Calculated properties

rhombohedral potassium chromium platinum fluoride (K4CrPtF12) (space group #166), biaxial ε∥ = +0.5%, (0001) plane by DFT (r2SCAN) (remark: doubtful) → D(E) averaged from about 0.4 eV below to about 0.4 eV above EF 0.209 states/eV per atom, DOS spin polarization near EF 89.80 %
CuAu-ordered Ga2AsP, biaxial ε∥ = +3%, (001) plane by GW (G0W0@PBE) → calculated VBM–CBM gap 0.80 eV; vs observed: unstrained Ga2AsP (alloy, F-43m): band gap 2.0 eV (300 K)
CaAg (space group Cmcm) by DFT (PBEsol) (remark: doubtful) → D(E) averaged from about 0.2 eV below to about 0.2 eV above EF 0.542 states/eV per atom
cubic intermetallic MnFe (space group #221) by DFT-LDA → C12 249.0 GPa, C44 179.5 GPa, highest spin magnetic moment among all atomic sites 1.565 μB, Hill-averaged Poisson ratio 0.323, polycrystalline longitudinal elastic wave velocity vl 7.043 km/s, transverse elastic wave velocity in the polycrystal 3.598 km/s
tetragonal aluminium orthophosphate (space group #82), (001) plane strained biaxially by -2.25%, remaining dimensions unchanged by DFT (PBEsol) (remark: without LO-TO splitting) → maximum zone-center phonon frequency (no LO-TO splitting) 1085 cm-1
cubic Sr2FeSeO6 (space group #225) by PET-OMat-S (machine-learned potential) → K0 126 GPa
tungsten molybdenum oxide (WMoO4), 2D form by optB88-vdW → electron affinity (EA) 5.78 eV
orthorhombic silver copper antimonide (Ag3Cu3Sb2) (space group #25) by PET-OMat-S (machine-learned potential) → cell volume per atom 17.7 Å³ per atom
trigonal platinum dialuminide (space group #164) by EAM (force field) (remark: doubtful: it relaxed to a cell whose proportions differ from the given one's by over 8%; without LO-TO splitting) → maximum zone-center phonon frequency (no LO-TO splitting) 297 cm-1
trigonal Al4Te2SeS (space group #156) by PET-MAD-S 1.6+D3(BJ) (machine-learned potential) → cell volume per atom 27.0 Å³ per atom
trigonal calcium manganese aluminum germanide (Ca5MnAl4Ge5) (space group #156) by DFT (PBE) → net magnetic moment μ 0.26 μ_B/atom
trigonal Sn2CGe (space group #156) by DFT (PBEsol) → softest optical mode frequency at q = 0 (negative if unstable) 42.68 cm-1